Calculated properties

formula  symmetry  case  measured  theory  cell volume per atom [Å^3/atom]
CsMn₂F₇  Cmmm, No. 65  -  -  PBE+U  16.2
h-BN  P6₃/mmc, No. 194  +1% strain applied along the [0001] axis  unstrained BN (P63/mmc): volume = 9.04 Å³/atom (diffraction)  DFT (LDA)  8.8
ordered Ge₀.₈Sn₀.₂  I-4m2, No. 119  -  -  DFT-r2SCAN  25.2
Tl₂LiInCl₆  P-3m1, No. 164  -  -  DFT-PBE  28.8
SnSi₁₁  P-4m2, No. 115  (001)-plane biaxial strain: +2%  -  DFT-r2SCAN  21.7
Ti2AlS4  Fd-3m  at 9 GPa  -  DFT-PBEsol  16.6
MoSiC₂  P-4m2, No. 115  -  -  DFT (LDA)  11.6
NiHgSi₄  P4/mmm, No. 123  at 6 GPa  -  DFT-PBEsol  15.8
AlGaNAs  Cm, No. 8  -  -  PET-OMat-S (machine-learned potential)  16.8
vacancy-ordered double perovskite Cs₂SnCl₆  Fm-3m, No. 225  (001)-plane biaxial strain: -3%  unstrained Cs2SnCl6 (Fm-3m): volume = 30.97 Å³/atom (diffraction)  DFT-PBE  33.9
BiTaC₂  P3m1, No. 156  -  -  PBE+D3(BJ)  17.3
KLiSnN₂  P-4m2, No. 115  (100)-plane biaxial strain: +0.5%  -  DFT-r2SCAN  17.3
BiRuO₃  P4mm, No. 99  -  -  rev-vdW-DF2  12.8
ZnMnSeTe  R-3m, No. 166  spin polarization neglected  -  DFT-PBEsol  19.0
RbSrLaTeO₆  F-43m, No. 216  -  -  PET-OMAD-S (machine-learned potential)  16.1
rutile GeO₂  -  (001)-plane biaxial strain: +2.4%  unstrained GeO2 (P42/mnm): volume = 9.26 Å³/atom (diffraction)  DFT-r2SCAN  9.6
CrSi2  P6422  -0.75% biaxial strain in the (0001) plane  unstrained CrSi2 (P6422): volume = 12.02 Å³/atom (diffraction)  SevenNet-0 (machine-learned potential)  11.8
HfWC₂  R-3m, No. 166  (11-20)-plane biaxial strain: -1.2%  -  PET-MAD-S 1.6 (machine-learned potential)  11.1
ordered CuGa₀.₅Al₀.₅S₂  I-4, No. 82  -  -  DFT (LDA)  18.0
RbBiO2  R-3m  -  -  DFT-PBE  19.1
Ti₂N  R-3m, No. 166  -  Ti2N (I41/amd): volume = 12.58 Å³/atom (diffraction)  GFN1-xTB (tight binding)  12.2
HfCoSi2  Pmmm  -  -  DFT-PBEsol  13.6
ilmenite ZnSnO₃  -  -  -  DFT-PBE  12.1
PbSiGe₂  P-4m2, No. 115  -  -  LAK  27.3